Computed values

RbAlSi (P-6m2), on the lattice of CsAlSi
functional: GGA-PBEsol
remark: without LO-TO splitting
highest-frequency Γ mode without LO–TO splitting: 432 1/cm

BaO2 (barium peroxide) (Cmcm, no. 63)
functional: GGA-PBEsol
remark: without LO-TO splitting
highest-frequency Γ mode without LO–TO splitting: 892 1/cm
expt.: BaO2 (I4/mmm): highest zone-centre phonon 843 cm⁻¹ (powder, Raman)

KInO2 (R-3m, no. 166)
functional: PBEsol+D4
remark: without LO-TO splitting
highest-frequency Γ mode without LO–TO splitting: 474 1/cm

ordered Mg0.5Zn0.5Lu (P4/mmm, no. 123)
functional: HSE
remark: without LO-TO splitting
highest-frequency Γ mode without LO–TO splitting: 219 1/cm

cubic CaGeO3 perovskite (Pm-3m)
functional: optB88-vdW
remark: doubtful: the result may have an error that comes from the set-up or the analysis; without LO-TO splitting
highest-frequency Γ mode without LO–TO splitting: 662 1/cm

InGa2P3 (C2/m)
functional: GGA-PBEsol
remark: without LO-TO splitting
highest-frequency Γ mode without LO–TO splitting: 456 1/cm

Na3InP2 (Ibam, no. 72), -1% isotropic strain within the (001) plane
functional: r²SCAN
remark: without LO-TO splitting
highest-frequency Γ mode without LO–TO splitting: 296 1/cm

CsRbLi2Hg2Se4 (Cmm2, no. 35), fixed CsRbLi2Hg2Te4 cell
functional: GGA-PBEsol
remark: without LO-TO splitting
highest-frequency Γ mode without LO–TO splitting: 311 1/cm

ordered ZnS0.5Te0.5 (R3m, no. 160)
functional: GGA-PBEsol
remark: without LO-TO splitting
highest-frequency Γ mode without LO–TO splitting: 323 1/cm

Ba2V3O9 (P21, no. 4), +1% (001) biaxial strain, out-of-plane dimension fixed
functional: GGA-PBEsol
remark: without LO-TO splitting
highest-frequency Γ mode without LO–TO splitting: 907 1/cm

Ti2Pt2TlSb (I-42d, no. 122)
functional: PET-OMat-S (machine-learned potential)
remark: without LO-TO splitting
highest-frequency Γ mode without LO–TO splitting: 252 1/cm

ordered In0.5Al0.5N (P3m1, no. 156)
functional: GGA-PBEsol
remark: without LO-TO splitting
highest-frequency Γ mode without LO–TO splitting: 707 1/cm

NbMo2Si6 (C222)
functional: r²SCAN
remark: without LO-TO splitting
highest-frequency Γ mode without LO–TO splitting: 424 1/cm

ZrSiC2 (P3m1, no. 156), at p = 7.5 GPa
functional: PET-OMat-S+D3(BJ) (machine-learned potential)
remark: without LO-TO splitting
highest-frequency Γ mode without LO–TO splitting: 820 1/cm

TiV2S4Se2 (P-3m1, no. 164)
functional: rVV10
remark: without LO-TO splitting
highest-frequency Γ mode without LO–TO splitting: 382 1/cm

BaIrF6 (barium hexafluoroiridate(IV)) (R-3m, no. 166)
functional: SevenNet-l3i5 (machine-learned potential)
remark: without LO-TO splitting
highest-frequency Γ mode without LO–TO splitting: 576 1/cm

LiMgAgTe2 (I-4m2, no. 119)
functional: GGA-PBEsol
remark: without LO-TO splitting
highest-frequency Γ mode without LO–TO splitting: 265 1/cm

NaIrTe2 (P-3m1, no. 164)
functional: HSE
remark: without LO-TO splitting
highest-frequency Γ mode without LO–TO splitting: 192 1/cm

RbH2I (Pmmn, no. 59), fixed CsH2I cell
functional: r²SCAN
remark: without LO-TO splitting
highest-frequency Γ mode without LO–TO splitting: 4343 1/cm

YAu3P (P4mm, no. 99)
functional: PET-OMat-S (machine-learned potential)
remark: without LO-TO splitting
highest-frequency Γ mode without LO–TO splitting: 280 1/cm

AgCd2InS4 (I-42m), at 1.5 GPa
functional: GGA-PBEsol
remark: without LO-TO splitting
highest-frequency Γ mode without LO–TO splitting: 316 1/cm

rutile-type zirconia (P42/mnm, no. 136)
functional: rigid-ion Morse (force field)
remark: without LO-TO splitting
highest-frequency Γ mode without LO–TO splitting: 929 1/cm
expt.: ZrO2 (monoclinic, P21/c): highest zone-centre phonon 757 cm⁻¹ (highest Raman-active mode, Raman spectroscopy)

2H-niobium disulfide (P63/mmc, no. 194), under uniaxial strain of +3% in the [11-20] direction
functional: r²SCAN+D3(BJ)
remark: without LO-TO splitting
highest-frequency Γ mode without LO–TO splitting: 399 1/cm
expt.: unstrained NbS2 (3-layer polytype, R3m): highest zone-centre phonon 450 cm⁻¹ (Raman spectroscopy)

MgGa2Te4 (I-4, no. 82)
functional: PET-OMat-S (machine-learned potential)
remark: without LO-TO splitting
highest-frequency Γ mode without LO–TO splitting: 245 1/cm

RbNaCdF6 (P312, no. 149), +1.5% shear, axes [11-20] and [0001]
functional: CHGNet 0.3.0 (machine-learned potential)
remark: without LO-TO splitting
highest-frequency Γ mode without LO–TO splitting: 312 1/cm

K2P2SO5 (Imm2, no. 44)
functional: GGA-PBEsol
remark: without LO-TO splitting
highest-frequency Γ mode without LO–TO splitting: 1233 1/cm

CdBe7S5Se3 (P3m1, no. 156)
functional: r²SCAN
remark: without LO-TO splitting
highest-frequency Γ mode without LO–TO splitting: 637 1/cm

Ba2MgSe2Cl2 (I4/mmm, no. 139), fixed Ba2MgS2Cl2 cell
functional: GGA-PBEsol
remark: without LO-TO splitting
highest-frequency Γ mode without LO–TO splitting: 404 1/cm

V5Ni (P2/m, no. 10), +1.5% (001) biaxial strain, out-of-plane dimension fixed
functional: r²SCAN
remark: without LO-TO splitting
highest-frequency Γ mode without LO–TO splitting: 292 1/cm

BaSe3 (barium triselenide) (P-421m, no. 113), under uniaxial strain of +3.6% in the [100] direction
functional: r²SCAN
remark: without LO-TO splitting
highest-frequency Γ mode without LO–TO splitting: 253 1/cm

Sc2S3 (scandium(III) sulfide) (R-3c, no. 167), +0.8% isotropic strain within the (11-20) plane
functional: GGA-PBEsol
remark: without LO-TO splitting
highest-frequency Γ mode without LO–TO splitting: 340 1/cm

ZrTiNi2Ge4 (P4mm, no. 99), at p = 10 GPa
functional: GGA-PBEsol
remark: without LO-TO splitting
highest-frequency Γ mode without LO–TO splitting: 305 1/cm